crystal & symmetry & theory & result & measured \\
\hline
triclinic Li$_{2}$CoTeO$_{6}$ & P1, #1 & r2SCAN+U & calculated smallest direct band-gap energy E$_{g}$,dir 1.78 eV & - \\
tetragonal RbLaCu$_{2}$O$_{4}$ & P4/mmm, #123 & DFT-r2SCAN & calculated smallest direct band-gap energy E$_{g}$,dir 0.77 eV & - \\
monoclinic Yb$_{2}$AlTaO$_{6}$ & P2$_{1}$/c, #14 & DFT-HSE06 & calculated smallest direct band-gap energy E$_{g}$,dir 2.12 eV; bandgap calculated with spin–orbit coupling (SOC) 1.49 eV; density 9.58 g/cm3; decomposition energy ΔE$_{d}$ (compound minus competing phases) 51 meV atom⁻¹ & - \\
monoclinic HBr$_{2}$ & C2/m, #12 & DFT-HSE06 & calculated smallest direct band-gap energy E$_{g}$,dir 3.62 eV & - \\
tetragonal NaLi$_{2}$NbO$_{4}$ & I$\bar{4}$2m, #121 & DFT-HSE06 & calculated smallest direct band-gap energy E$_{g}$,dir 6.75 eV; density 3.30 g/cm3; decomposition energy ΔE$_{d}$ (compound minus competing phases) 31 meV atom⁻¹ & - \\
orthorhombic CsNaSb$_{2}$ & C222$_{1}$, #20 & HSEsol & calculated smallest direct band-gap energy E$_{g}$,dir 0.72 eV; density 4.15 g/cm3 & - \\
EuHfO3 & R-3c & DFT-HSE06 & calculated smallest direct band-gap energy E$_{g}$,dir 2.30 eV & - \\
LaCuSe2 & P21/c & DFT-HSE06 & calculated smallest direct band-gap energy E$_{g}$,dir 1.71 eV & - \\
cubic CsClO$_{4}$ & P$\bar{4}$3m, #215 & DFT-HSE06 & calculated smallest direct band-gap energy E$_{g}$,dir 7.28 eV; density 2.85 g/cm3; decomposition energy ΔE$_{d}$ (compound minus competing phases) 98 meV atom⁻¹ & CsClO4 (Pnma): density = 3.33 g/cm³ (277 K) \\
RbKAuAs & Pmmn & DFT-HSE06 & calculated smallest direct band-gap energy E$_{g}$,dir 1.53 eV & - \\
cubic double perovskite Cs$_{2}$AgInBr$_{6}$ & - & DFT-HSE06 & calculated smallest direct band-gap energy E$_{g}$,dir 1.18 eV & optical gap = 2.36 eV (powder, diffuse reflectance) \\
Pb2P2Se6 & P-31c & DFT-HSE06 & calculated smallest direct band-gap energy E$_{g}$,dir 1.61 eV & - \\
monoclinic K$_{3}$GdF$_{6}$ & P2$_{1}$/c, #14 & r2SCAN+rVV10 & calculated smallest direct band-gap energy E$_{g}$,dir 6.40 eV & - \\
orthorhombic Rb$_{2}$PdAs$_{2}$ & Cmcm, #63 & HSEsol & calculated smallest direct band-gap energy E$_{g}$,dir 1.76 eV; density 4.72 g/cm3; decomposition energy ΔE$_{d}$ (compound minus competing phases) -92 meV atom⁻¹ & - \\
Cs2CrO3 & Cmce & r2SCAN+U & calculated smallest direct band-gap energy E$_{g}$,dir 1.63 eV & - \\
monoclinic KInSn$_{2}$S$_{6}$ & C2/m, #12 & DFT-HSE06 & calculated smallest direct band-gap energy E$_{g}$,dir 2.72 eV & - \\
hexagonal LuHfTaO$_{6}$ & P$\bar{6}$, #174 & DFT-HSE06 & calculated smallest direct band-gap energy E$_{g}$,dir 3.97 eV & - \\
monoclinic V$_{3}$O$_{5}$ & Cc, #9 & r2SCAN+U & calculated smallest direct band-gap energy E$_{g}$,dir 0.34 eV & V3O5 (P2/c): optical gap = 0.62 eV (298 K) \\
trigonal SrIn$_{2}$Te$_{2}$Br$_{2}$ & P3m1, #156 & DFT-HSE06 & calculated smallest direct band-gap energy E$_{g}$,dir 1.77 eV & - \\
Hg3ZnCl4 & P-1 & DFT-HSE06 & calculated smallest direct band-gap energy E$_{g}$,dir 2.76 eV & - \\
orthorhombic Ba$_{4}$NBr$_{4}$F & I222, #23 & DFT-r2SCAN & calculated smallest direct band-gap energy E$_{g}$,dir 2.08 eV & - \\
zinc-blende AlP & F-43m & DFT-HSE06 & calculated smallest direct band-gap energy E$_{g}$,dir 4.20 eV & smallest direct gap = 3.6 eV (cubic, 4.2 K, at Γ point) \\
orthorhombic Li$_{2}$CdSiO$_{4}$ & Pmn2$_{1}$, #31 & DFT-HSE06 & calculated smallest direct band-gap energy E$_{g}$,dir 4.90 eV & - \\
tetragonal Li$_{4}$Ba$_{3}$Cu$_{2}$S$_{6}$ & I4/mmm, #139 & DFT-HSE06 & calculated smallest direct band-gap energy E$_{g}$,dir 1.76 eV & - \\